DFT results

- ordered NbAs$_{0.25}$P$_{0.75}$ (C2): DFT-PBE average volume per atom 16 Å3/atom
- cubic SrTiO3 (Pm-3m), +0.8% biaxial strain in the (001) plane: DFT-HSE06 theoretical smallest valence-to-conduction band gap at the same k-point 3.593 eV; vs measured: unstrained SrTiO3 (perovskite, Pm-3m): smallest direct gap 3.75 eV (ellipsometry)
- HgB2ZrO6 (R-3): DFT-PBE electron effective mass 0.84 m_e
- TaPb$_2$ScO$_6$ (Amm2): DFT-PBEsol (remark: without LO-TO splitting) maximum zone-center phonon frequency (no LO-TO splitting) 745 1/cm; vs measured: TaPb2ScO6 (Fm-3m): highest zone-centre phonon 830 cm⁻¹ (Raman scattering)